## AlGe9Si2 (space group P-1), far pair
PET-MAD-S 1.6 (machine-learned potential) results
pairwise interaction energy ΔE_int (positive = repulsive): 0.176 eV

## AuAg3 (space group I4/mmm), substitutional indium on the gold site, 1 in 8
DFT (r2SCAN) results
remark: doubtful
ΔE_sub: -0.06 eV

## V3Au2 (space group I4/mmm), (110) surface, 4.3 Å film
DFT (r2SCAN) results
mean nearest-neighbour distance: 2.444 Å
separation of the film's two opposite outermost atomic planes: 2.408 Å
shortest interatomic contact: 2.292 Å

## V3Mo (space group Cmcm), (110)-oriented surface, 4.9 Å film
rev-vdW-DF2 results
DOS near EF (about ±0.2 eV): 1.074 states/eV per atom

## W2SiN (space group P2)
DFT (r2SCAN) results
volume per atom: 12.8 Å³/atom

## Pd8CuIn2 (space group C2/m), (100) surface, 13.3 Å film
r²SCAN+SOC results
remark: doubtful: it includes the strain energy of another functional's geometry
E_surf: 1.44 J/m^2

## PbS2 (space group Pa-3), (110) surface, 9.7 Å film
DFT (r2SCAN) results
electron affinity: 3.22 eV

## Mg3InAlO6 (space group R3m), substitutional nitrogen on the oxygen site (site 3 of 6), 1 in 18
DFT-PBEsol results
remark: doubtful
theoretical largest Eg near the Fermi energy: 1.481 eV

## TaNbMo6 (space group P4/mmm), neutral niobium-on-tantalum antisite defect, 32-atom cell
DFT (LDA) results
DOS near EF (about ±0.4 eV): 0.539 states/eV per atom

## Ir3Rh (space group I4/mmm), (100)-oriented surface, 3.8 Å film
DFT-PBEsol results
DOS near EF (about ±0.2 eV): 1.950 states/eV per atom

## MgTeO4 (space group F-43m)
DFT-PBEsol results
volume per atom: 26.6 Å³/atom

## Ru5GeSi4 (space group P4/mmm), (110)-oriented surface, 6.2 Å film
AM05 results
DOS near EF (about ±0.2 eV): 0.545 states/eV per atom

## rock-salt ZrN (space group Fm-3m), Lu substituting for Zr, 1 in 27
DFT (r2SCAN) results
ΔE_sub: -0.27 eV

## BaPtGa (space group P213), (001)-oriented surface, 10.2 Å film
AM05 results
remark: doubtful: it includes the strain energy of another functional's geometry
E_surf: 0.88 J/m^2

## AgCd2GaSe4 (space group I-42m), (100) surface, 9.0 Å film
HISS results
theoretical minimum vertical band gap: 2.385 eV
measured: bulk AgCd2GaSe4 (Pmn21): band gap = 1.7 eV (293 K, optical absorption edge)

## Ba6PN2 (space group C2/m), (010)-oriented surface, 8.2 Å film
TM results
E_vac − EF: 2.19 eV

## Sc5Ir3 (space group P63/mcm), neutral scandium-on-iridium antisite defect, 32-atom cell
DFT (r2SCAN) results
remark: doubtful: the result may have an error that comes from the set-up or the analysis
mean outward NN displacement Δr around the defect: 0.098 Å

## CdSb2 (space group P-3m1)
DFT (r2SCAN) results
DOS near EF (about ±0.2 eV): 0.407 states/eV per atom

## RbCl (space group R3m), S substituting for Cl (site 2 of 2), 12.5% S
DFT (r2SCAN) results
theoretical largest Eg near the Fermi energy: 3.082 eV
measured: undoped RbCl (rocksalt, Fm-3m): band gap = 8.2 eV (80 K, direct, Γ15(3/2)-Γ1 interband threshold, optical absorption)

## FeIrCo4 (space group Pmmm), (110)-oriented surface, 8.2 Å film
SevenNet-l3i5 (machine-learned potential) results
remark: not the ground state
E_surf: 2.11 J/m^2

## WMoS2Te2 (space group Pm), neutral sulfur-on-tellurium antisite defect (site 4 of 4), 24-atom cell, from the pure elements
hybrid DFT (HSE06) results
remark: doubtful: it includes the strain energy of another functional's geometry
defect formation energy: -1.20 eV

## KGaSe2 (space group C2/c), (001)-oriented surface, 16.1 Å film
DFT (r2SCAN) results
electron affinity: 2.62 eV

## PdCu5 (space group Cmmm)
hybrid DFT (HSE06) results
DOS near EF (about ±0.2 eV): 0.215 states/eV per atom

## CsLiHgSe2 (space group I-4m2)
DFT (r2SCAN) results
elastic stiffness c44: 12.29 GPa
VRH Poisson's ratio: 0.256
polycrystalline longitudinal elastic wave velocity vl: 2.735 km s⁻¹
polycrystalline transverse sound velocity: 1.566 km s⁻¹
Debye characteristic temperature from elastic data: 168.5 K